Computed values

According to MACE-MPA-0 (machine-learned potential), Pd3Na2O4 (space group Immm) (+2% uniaxial strain along [001], other dimensions held) (remark: without LO-TO splitting) has a highest-frequency Γ mode without LO–TO splitting of 514 cm^-1.
At the DFT-r2SCAN level, Cu2Ti3 (space group I4/mmm) (at 8 GPa) (remark: without LO-TO splitting) shows a highest-frequency Γ mode without LO–TO splitting of 321 cm^-1.
According to PET-MAD-S 1.6 (machine-learned potential), Ga2In2N3As (space group P3m1) (remark: without LO-TO splitting) has a highest-frequency Γ mode without LO–TO splitting of 647 cm^-1.
At the GFN1-xTB (tight binding) level, wurtzite GaN (space group P63mc) (+6.75% shear strain between [1-100] and [11-20]) (remark: without LO-TO splitting) shows a highest-frequency Γ mode without LO–TO splitting of 462 cm^-1. When unstrained GaN (P63mc) is measured, the highest zone-centre phonon is 692 cm⁻¹ (300 K, inelastic x-ray scattering).
At the PET-MAD-S 1.6 (machine-learned potential) level, Mo6NbTa (space group P4/mmm) (-1% biaxial strain in the (100) plane) (remark: without LO-TO splitting) shows a highest-frequency Γ mode without LO–TO splitting of 235 cm^-1.
According to DFT-HSE06, Zr3MgN (space group Pmmm) (-1.2% biaxial strain in the (100) plane) (remark: without LO-TO splitting) has a highest-frequency Γ mode without LO–TO splitting of 611 cm^-1.
According to DFT-r2SCAN, B4PAs2Sb (space group R3m) (+0.5% biaxial strain in the (11-20) plane) (remark: without LO-TO splitting) has a highest-frequency Γ mode without LO–TO splitting of 771 cm^-1.
According to DFT-PBEsol, Cs2GeF2Cl4 (space group I4/mmm) (remark: without LO-TO splitting) has a highest-frequency Γ mode without LO–TO splitting of 572 cm^-1.
According to DFT-PBEsol, SnRhIrMn (space group Pmmm) (remark: not the ground state; without LO-TO splitting) has a highest-frequency Γ mode without LO–TO splitting of 230 cm^-1.
According to DFT-PBEsol, L12 Pd3Mn (space group Pm-3m) (remark: without LO-TO splitting) has a highest-frequency Γ mode without LO–TO splitting of 229 cm^-1.
According to DFT-r2SCAN, TiPbAg2S2Se2 (space group C2) (on the lattice of Ag2PbSnS2Se2) (remark: without LO-TO splitting) has a highest-frequency Γ mode without LO–TO splitting of 370 cm^-1.
According to HISS+SOC, chalcopyrite GaCuS2 (-1% uniaxial strain along [110]) (remark: without LO-TO splitting) has a highest-frequency Γ mode without LO–TO splitting of 383 cm^-1. Experimentally, unstrained GaCuS2 (chalcopyrite, I-42d) has a highest zone-centre phonon of 372 cm⁻¹ (Raman spectroscopy).